Calculated properties

At the MACE-MPA-0+D3(BJ) (machine-learned potential) level, orthorhombic GaLuO3 (Imm2) (remark: without LO-TO splitting) shows a top optical phonon of 736 cm⁻¹.
According to PET-OMat-S (machine-learned potential), cubic Cu2PdSn (F-43m) (remark: without LO-TO splitting) has a top optical phonon of 174 cm⁻¹.
According to PET-MAD-S 1.6 (machine-learned potential), soda niter (NaNO3) (remark: without LO-TO splitting) has a top optical phonon of 1367 cm⁻¹. Measurements on NaNO3 (R-3c) find a highest zone-centre phonon of 1384 cm⁻¹ (powder, film, micro-Raman).
At the MACE-MPA-0 (machine-learned potential) level, trigonal Y2PTe2Se (P-3m1) (remark: without LO-TO splitting) shows a top optical phonon of 203 cm⁻¹.
According to PET-MAD-S 1.6 (machine-learned potential), beta1-NiZn (+3% biaxial (001) strain at constant perpendicular cell length) (remark: without LO-TO splitting) has a top optical phonon of 232 cm⁻¹.
According to PET-OMat-S (machine-learned potential), hexagonal CoCu (P6_3/mmc) (remark: without LO-TO splitting) has a top optical phonon of 267 cm⁻¹.
At the CHGNet 0.3.0 (machine-learned potential) level, chalcopyrite silver selenogallate (-1.2% (001) biaxial strain) (remark: without LO-TO splitting) shows a top optical phonon of 175 cm⁻¹. Experiment gives unstrained AgGaSe2 (I-42d) a highest zone-centre phonon of 252.1 cm⁻¹ (polarised infrared spectroscopy).
According to r²SCAN, hexagonal Y5GaN6 (P-6m2) (remark: without LO-TO splitting) has a top optical phonon of 748 cm⁻¹.
According to PET-MAD-S 1.6 (machine-learned potential), Ag2FI (R-3m) (remark: doubtful: it relaxed to a cell whose proportions differ from the given one's by over 8%; without LO-TO splitting) has a top optical phonon of 155 cm⁻¹.
At the SevenNet-l3i5+D3(BJ) (machine-learned potential) level, rhombohedral MgCdGe2O6 (R3) (remark: without LO-TO splitting) shows a top optical phonon of 678 cm⁻¹.
According to PET-OMAD-S (machine-learned potential), cubic SrNbO3 ([110] axis strained by -1.5%, remaining dimensions unchanged) (remark: without LO-TO splitting) has a top optical phonon of 646 cm⁻¹.
According to GGA-PBEsol, orthorhombic Ga3As2Sb (Imm2) (-1% (100) biaxial strain) (remark: without LO-TO splitting) has a top optical phonon of 272 cm⁻¹.
At the r²SCAN level, CsCl-type rubidium iodide (+2% biaxial (001) strain at constant perpendicular cell length) (remark: without LO-TO splitting) shows a top optical phonon of 56 cm⁻¹. In the lab, RbI (Fm-3m) shows a highest zone-centre phonon of 76 cm⁻¹ (film, far-infrared transmission).
At the GGA-PBE level, cubic Ge5C3 (P-43m) ([001] axis strained by +2%, remaining dimensions unchanged) (remark: without LO-TO splitting) shows a top optical phonon of 581 cm⁻¹.
At the GGA-PBEsol level, tetragonal molybdenum monoarsenide (I4_1md) (remark: without LO-TO splitting) shows a top optical phonon of 294 cm⁻¹.
At the r²SCAN level, LuIn3 (Pm-3m) (remark: without LO-TO splitting) shows a top optical phonon of 141 cm⁻¹.